{"compound": "Pd4Y3", "space_group": "R-3", "method": "PBE", "atomic volume [Å³/atom]": 20.9}
{"compound": "BiInAu3", "space_group": "P2/m", "system": "(001)-plane biaxial strain: -1%", "method": "PBEsol", "atomic volume [Å³/atom]": 22.2}
{"compound": "A-type Lu2O3", "space_group": "P-3m1", "system": "uniaxial strain ∥ [0001]: +1.6%", "expt.": "unstrained Lu2O3 (I213): volume = 14.02 Å³/atom (diffraction)", "method": "PBE", "atomic volume [Å³/atom]": 12.8}
{"compound": "Ru2GeSi", "space_group": "P21", "system": "-1.5% uniaxial strain along [010]", "method": "PBE", "atomic volume [Å³/atom]": 13.9}
{"compound": "Sn2Si3Ge5", "space_group": "R3m", "system": "+1.5% uniaxial strain along [0001]", "method": "PET-OMAD-S (machine-learned potential)", "atomic volume [Å³/atom]": 24.2}
{"compound": "Ag2CO3", "space_group": "P2_1/m", "expt.": "volume = 12.57 Å³/atom (diffraction)", "method": "PBE+D3", "atomic volume [Å³/atom]": 13.0}
{"compound": "Ta2LuLaO8", "space_group": "C2", "system": "(100)-plane biaxial strain: -2.4%", "method": "PBEsol", "atomic volume [Å³/atom]": 12.3}
{"compound": "In2HgS4", "space_group": "Fd-3m", "expt.": "volume = 22.57 Å³/atom (diffraction)", "method": "MACE-MPA-0 (machine-learned potential)", "atomic volume [Å³/atom]": 24.0}
{"compound": "Bi4Si3O12", "space_group": "I-43d", "system": "+1.6% uniaxial strain along [001]", "expt.": "unstrained Bi4Si3O12 (I-43d): volume = 14.32 Å³/atom (diffraction)", "method": "PBEsol", "atomic volume [Å³/atom]": 14.4}
{"compound": "GeSiCSn", "space_group": "Pmm2", "method": "PBEsol", "atomic volume [Å³/atom]": 17.9}
{"compound": "FePd2Pt", "space_group": "Pmmm", "method": "PBEsol", "atomic volume [Å³/atom]": 14.1}
{"compound": "MgCd2Zn2S5", "space_group": "C2/m", "method": "PBE", "atomic volume [Å³/atom]": 18.7}
{"compound": "kappa-phase CoMo4Hf9", "method": "PBE", "atomic volume [Å³/atom]": 19.6}
{"compound": "Hf3ZrO8", "space_group": "Cmmm", "method": "PBEsol", "atomic volume [Å³/atom]": 10.6}
{"compound": "MgCdSn2O6", "space_group": "R3", "system": "+4.5% uniaxial strain along [0001]", "method": "r²SCAN", "atomic volume [Å³/atom]": 12.5}
{"compound": "Ge2N2O", "space_group": "Imm2", "system": "uniaxial strain ∥ [010]: +1.5%", "expt.": "unstrained Ge2N2O (Cmc21): volume = 13.68 Å³/atom (diffraction)", "method": "PBE", "atomic volume [Å³/atom]": 14.4}
{"compound": "Na3LiZn2S4", "space_group": "Imm2", "system": "at 5 GPa", "method": "RPBE", "atomic volume [Å³/atom]": 18.8}
{"compound": "Ti3SrBa2O9", "space_group": "Cmmm", "system": "P = 20 GPa", "method": "MACE-MPA-0 (machine-learned potential)", "atomic volume [Å³/atom]": 11.7}
{"compound": "Cd2Ni3Co3C2", "space_group": "P4mm", "system": "(110)-plane biaxial strain: +1.5%", "method": "PBE", "atomic volume [Å³/atom]": 11.6}
{"compound": "TaRuC2", "space_group": "P4/mmm", "method": "PET-OMat-S (machine-learned potential)", "atomic volume [Å³/atom]": 10.7}
{"compound": "ScB3N4", "space_group": "Imm2", "method": "PBE+D3(BJ)", "atomic volume [Å³/atom]": 10.4}
{"compound": "Al2GaIn4P7", "space_group": "R3m", "system": "uniaxial strain ∥ [11-20]: +3%", "method": "SevenNet-0+D3(BJ) (machine-learned potential)", "atomic volume [Å³/atom]": 23.3}
{"compound": "LiSbO2", "space_group": "Pmma", "method": "PET-OMAD-S+D3(BJ) (machine-learned potential)", "remark": "doubtful: it relaxed to a cell whose proportions differ from the given one's by over 8%", "atomic volume [Å³/atom]": 12.1}
{"compound": "Ta2ScLuO8", "space_group": "Cm", "system": "uniaxial strain ∥ [100]: -3%", "method": "PW91", "atomic volume [Å³/atom]": 14.4}
{"compound": "AlB2N3", "space_group": "Cmc2_1", "system": "(010)-plane biaxial strain: -1.6%", "method": "PBE", "atomic volume [Å³/atom]": 7.2}
{"compound": "ordered MgS0.375Se0.625", "space_group": "R3m", "method": "SevenNet-l3i5 (machine-learned potential)", "atomic volume [Å³/atom]": 25.5}
{"compound": "AlNb4C3 MAX phase", "system": "(11-20)-plane biaxial strain: -2.25%", "method": "r²SCAN", "atomic volume [Å³/atom]": 12.6}
{"compound": "Ga2TeSe", "space_group": "P-6m2", "system": "+1.6% uniaxial strain along [1-100]", "method": "PBEsol+D3(BJ)", "atomic volume [Å³/atom]": 25.9}
{"compound": "Zn2Na2CSe", "space_group": "P4mm", "method": "PBEsol", "atomic volume [Å³/atom]": 17.5}
{"compound": "Na2LiAs3S6", "space_group": "P2/m", "method": "PBE", "atomic volume [Å³/atom]": 18.6}
{"compound": "GaPtMn", "space_group": "P6_3/mmc", "system": "(0001)-plane biaxial strain: -1.6%", "expt.": "unstrained GaPtMn (P63/mmc): volume = 15.08 Å³/atom (diffraction)", "method": "LDA", "atomic volume [Å³/atom]": 13.5}
{"compound": "La3AlC", "space_group": "Pm-3m", "method": "PBE", "atomic volume [Å³/atom]": 28.2}